DFT results

rock-salt MnO [Fm-3m, No. 225] / rVV10 (remark: without LO-TO splitting) / highest zone-center phonon frequency 261 cm-1; vs measured: highest zone-centre phonon = 262.1 cm⁻¹ (rock salt, paramagnetic, 300 K, inelastic neutron scattering)
orthorhombic HoFeO3 / B3LYP / electronic permittivity 5.28